Q: What does r2SCAN give for Cu₂Ni₃W in No. 11?
A: The ΔH_f is -0.03 eV/atom.

Q: What does r2SCAN give for the (01-15) surface of NaMgScTe3 in R3m (remark: perhaps lowered by a distortion)?
A: The E_surf is 0.38 J/m^2.

Task: estimate the r2SCAN+rVV10 result for NiCO₃·5H₂O in No. 1.
Answer: density ρ 2.17 g cm⁻³, E_hull (compound itself excluded from the hull) 32 meV atom⁻¹ and atomization energy per atom 4.07 eV/atom

Q: What does r2SCAN+U give for VAsO4 in Pnma?
A: The largest local moment is 1.50 μ_B, the magnetisation μ_0M is 0.00 T and the E(lowest non-FM order) − E(FM) is -10 meV per magnetic atom.

Q: What does r2SCAN+U give for a (1 0 0)-oriented surface of iron trifluoride (FeF₃) in No. 11?
A: The E_surf is 0.61 J/m^2.

Q: What does r2SCAN give for Ga₃Mn₄Nb₂C₃ in No. 63?
A: The atomic volume is 12.4 A^3/atom.

Q: What does r2SCAN give for Zn₃Hf in No. 225?
A: The density ρ is 9.91 g cm⁻³, the E_hull (compound itself excluded from the hull) is 155 meV atom⁻¹, the atomization energy per atom is 2.78 eV/atom and the D(E_F) is 0.25 per eV per atom.

Task: estimate the r2SCAN result for Sc₂PdSrO₆ in No. 14.
Answer: atomic volume 13.2 A^3/atom

Task: estimate the r2SCAN+rVV10 result for Sn₂ZrHfO₆ in No. 166.
Answer: net spin moment 0.00 μ_B/atom

Task: estimate the r2SCAN result for Al₂ZnSi₂ in No. 137.
Answer: density ρ 2.95 g cm⁻³, E_hull (compound itself excluded from the hull) 139 meV atom⁻¹, atomization energy per atom 3.46 eV/atom and D(E_F) 0.22 per eV per atom

Task: estimate the PBEsol result for MnNbP in No. 62.
Answer: ΔH_f -0.92 eV/atom

Task: estimate the the RPA on formation and cohesion (on r2SCAN's orbitals) result for strontium hexafluorotitanate (SrTiF₆) in No. 87.
Answer: E_coh (RPA) 5.05 eV/atom

Q: What does r2SCAN+U give for a (1 2 1)-oriented surface of neodymium chromite (NdCrO₃) in No. 62 (remark: 4f levels left out)?
A: The IP is 5.40 eV.

Q: What does r2SCAN give for Mn₃Ti₃GeSi₂ in No. 189?
A: The atomic volume is 14.7 A^3/atom.

Q: What does r2SCAN give for Mn₅P₂Te₂ in No. 164?
A: The shear modulus is 31 GPa and the elastic modulus is 79 GPa.

Task: estimate the r2SCAN result for SnCr₆Ca in No. 51.
Answer: ΔH_f -0.14 eV/atom

Q: What does r2SCAN+rVV10 give for HfScYSe₅ in No. 5?
A: The atomic volume is 26.4 A^3/atom.

In experiments on MnO2 (I4/m), the volume is 11.43 Å³/atom (diffraction).
Q: What does HSE06 give for hollandite-type manganese dioxide?
A: The atomic volume is 11.1 A^3/atom.

Task: estimate the r2SCAN result for AuNiTe in No. 12.
Answer: atomic volume 18.5 A^3/atom

Task: estimate the r2SCAN+rVV10 result for ZrAl₂S₅ in No. 12.
Answer: density ρ 3.14 g cm⁻³, E_hull (compound itself excluded from the hull) 34 meV atom⁻¹ and atomization energy per atom 5.03 eV/atom

As measured, VO(PO4) (Pnma) has a volume of 11.87 Å³/atom (diffraction).
Task: estimate the r2SCAN result for VO(PO4) in Cmcm.
Answer: atomic volume 12.9 A^3/atom

Task: estimate the r2SCAN result for IrAl₂O₅ in No. 164 (remark: the magnetic order is undecided).
Answer: net spin moment 0.00 μ_B/atom

Task: estimate the r2SCAN+rVV10 result for K2AuBi in Cmcm.
Answer: density ρ 5.87 g cm⁻³, E_hull (compound itself excluded from the hull) -23 meV atom⁻¹ and atomization energy per atom 2.54 eV/atom

Q: What does r2SCAN+U give for AuCo₃O₆ in No. 12?
A: The atomic volume is 10.7 A^3/atom.

Task: estimate the r2SCAN result for RhCa₂GeO₆ in No. 14.
Answer: ΔH_f -2.16 eV/atom

Q: What does r2SCAN+rVV10 give for W₂SnZrN₆ in No. 143?
A: The ΔH_f is -0.69 eV/atom.

Task: estimate the r2SCAN result for a (3 1 0)-oriented surface of molybdenum sesquioxide (Mo₂O₃) in No. 60.
Answer: E_surf 2.35 J/m^2

Task: estimate the r2SCAN result for Cu₁₁Cr in No. 13.
Answer: density ρ 8.90 g cm⁻³, E_hull (compound itself excluded from the hull) 49 meV atom⁻¹, atomization energy per atom 3.81 eV/atom and D(E_F) 0.31 per eV per atom

Task: estimate the r2SCAN+U result for Rh₂ScFe₃O₉ in No. 193.
Answer: density ρ 5.67 g cm⁻³ and E_hull (compound itself excluded from the hull) 56 meV atom⁻¹

Task: estimate the HSE06 result for monoclinic barium bismuthate in No. 12.
Answer: calculated band gap E_g 0.68 eV

Task: estimate the r2SCAN result for CrCu₂O₅ in No. 15.
Answer: largest local moment 0.57 μ_B, magnetisation μ_0M 0.00 T and E(lowest non-FM order) − E(FM) -49 meV per magnetic atom

Task: estimate the r2SCAN+rVV10 result for Zn3NiTe5 in Cmc21.
Answer: atomic volume 26.0 A^3/atom